DFT results

orthorhombic HfPtSi2 in #31, (100) slab, 4.1 Å film
functional: DFT (PBEsol)
density of states within about 0.2 eV of the Fermi level: 0.436 states/eV per atom

HfS3 in P21/m
functional: HSE06@PBE
computed band gap: 2.01 eV
experimental value: band gap = 1.95 eV

WMo3S8 in Pmm2, neutral S vacancy (site 1 of 4), 24-atom cell, from the pure elements
functional: PET-OMat-S+D3(BJ) (machine-learned potential)
formation energy: 3.47 eV

NbSnS4 in P-3m1
functional: DFT (LDA)
density of states within about 0.4 eV of the Fermi level: 0.302 states/eV per atom

rhombohedral dicalcium nitride (Ca2N) in #166, (11-20) slab, 3.6 Å film
functional: DFT (PBEsol)
work function: 2.06 eV
experimental value: Ca2N (R-3m): work function = 2.6 eV (photoemission)

double perovskite MgLa2TiO6, (010) slab, 8.5 Å film
functional: DFT (LDA)
electron affinity: 3.11 eV

monoclinic ordered ThSe1.5S1.5 in #6
functional: DFT (LDA)
volume: 26.1 Å³ per atom

orthorhombic W3GeSi5 in #42
functional: DFT (PBE)
lattice constant a: 4.599 Å
lattice constant b: 13.80 Å
lattice constant c: 7.937 Å

monoclinic Hf2CoNi3Si4 in #8
functional: PET-OMat-S (machine-learned potential)
lowest optical phonon at the zone centre (negative if imaginary): 86.76 cm⁻¹

Ga3Te2Se, sheet
functional: DFT (PBEsol)
lattice constant a: 3.968 Å
lattice constant b: 22.90 Å
height between the outermost atoms: 5.503 Å

trigonal Al3SbAs2 in #156
functional: DFT (PBEsol)
remark: doubtful
volume: 24.9 Å³ per atom

trigonal HfTi2N3 in #164, Sn dopant on a Ti site, 1 in 8
functional: DFT (PBEsol)
substitution energy: 6.82 eV

orthorhombic ordered Sn0.5Ge0.5 in #51
functional: DFT (LDA)
remark: doubtful: it includes the strain energy of another functional's geometry
formation energy: 0.06 eV per atom

ScVSi2 in Pmc21, (010) surface, 5.0 Å film
functional: PET-OMat-S (machine-learned potential)
surface energy: 1.59 J/m²

CoPtCu in P3m1
functional: DFT (PBE)
density of states within about 0.4 eV of the Fermi level: 0.960 states/eV per atom
spin polarisation near the Fermi level: -62.54 %
largest spin moment on one atom: 1.775 μB

trigonal lanthanum yttrium oxide (LaYO3) in #164
functional: hybrid DFT (HSE06)
computed band gap: 5.14 eV

monoclinic Mg3Cd5Hg2S2Se8 in #6
functional: DFT (PBEsol)
mean distance from Cd to its 4 nearest neighbours: 2.609 Å
mean distance from Mg to its 4 nearest neighbours: 2.557 Å

rhombohedral LiMnS2 in #166, (11-20) slab, 7.0 Å film
functional: DFT (PBE)
remark: not the ground state
ionization energy: 4.74 eV

monoclinic W2MoS5Se in #8, sheet, 1 layer
functional: r²SCAN+D3(BJ)
computed band gap: 1.84 eV

titania (TiO2), (001) film, about 9 Å thick, with S for the outermost O
functional: DFT (LDA)
electron affinity: 5.76 eV

monoclinic InGaAlN3 in #8, (010) slab, 8.1 Å film
functional: DFT (PBEsol)
surface energy: 1.83 J/m²

monoclinic Hf2ZrS3Se3 in #8
functional: DFT (LDA)
remark: doubtful: it includes the strain energy of another functional's geometry
formation energy: -1.51 eV per atom

trigonal TiSSe in #164
functional: GFN1-xTB (tight binding)
remark: doubtful: it relaxed to a cell whose proportions differ from the given one's by over 8%
density of states within about 0.4 eV of the Fermi level: 0.779 states/eV per atom

orthorhombic Li9Bi2Sb in #71, (001) slab, 7.0 Å film
functional: PET-MAD-S 1.6 (machine-learned potential)
surface energy: 0.62 J/m²